HSE gives orthorhombic Ta3CaON5 in Iba2 (remark: without LO-TO splitting) a highest zone-center phonon of 920 cm-1.

HSEsol predicts that triclinic Al4MgTe7 in P1 (remark: without LO-TO splitting) has a highest zone-center phonon of 366 cm-1.

r2SCANh predicts that triclinic MgGa(CN2)2(OH) in P1 (remark: without LO-TO splitting) has a highest zone-center phonon of 3851 cm-1.

r²SCAN predicts that NaBO2 in R-3c (remark: without LO-TO splitting) has a highest zone-center phonon of 1582 cm-1.

r²SCAN predicts that orthorhombic In3NaS5 in Pbam (remark: without LO-TO splitting) has a highest zone-center phonon of 327 cm-1.

PBE0 gives monoclinic TlEr2W2O12As in C2/c (remark: without LO-TO splitting) a highest zone-center phonon of 1024 cm-1.

r²SCAN predicts that Li2HfWN4 in Pc (remark: without LO-TO splitting) has a highest zone-center phonon of 915 cm-1.

r²SCAN gives monoclinic B2P2O7F2 in C2 (remark: without LO-TO splitting) a highest zone-center phonon of 1281 cm-1.

r²SCAN gives monoclinic Zn(OH)2·H2O in Cc (remark: without LO-TO splitting) a highest zone-center phonon of 3446 cm-1.

r²SCAN predicts that orthorhombic gallium(III) oxide in Cmc21 (remark: without LO-TO splitting) has a highest zone-center phonon of 887 cm-1. Measurements on Ga2O3 (beta, monoclinic, C2/m) find a highest zone-centre phonon of 767.3 cm⁻¹ (293 K, polarized micro-Raman).

HSEsol gives AlSb in F-43m (remark: without LO-TO splitting) a highest zone-center phonon of 323 cm-1. When it is measured, the highest zone-centre phonon is 319 cm⁻¹ (infrared reststrahlen reflectivity).

r²SCAN predicts that tetragonal Ga4Tl2Te9 in P4/m (remark: without LO-TO splitting) has a highest zone-center phonon of 229 cm-1.

HSEsol predicts that orthorhombic SnHf2BaS6 in Pmn21 (remark: without LO-TO splitting) has a highest zone-center phonon of 351 cm-1.

r2SCANh gives orthorhombic CaTiO3 in Pnma (remark: without LO-TO splitting) a highest zone-center phonon of 832 cm-1.

r²SCAN gives monoclinic lithium trifluoroberyllate in C2/c (remark: without LO-TO splitting) a highest zone-center phonon of 909 cm-1.

r²SCAN gives triclinic LaBaTlSi3O9 in P-1 (remark: without LO-TO splitting) a highest zone-center phonon of 1018 cm-1.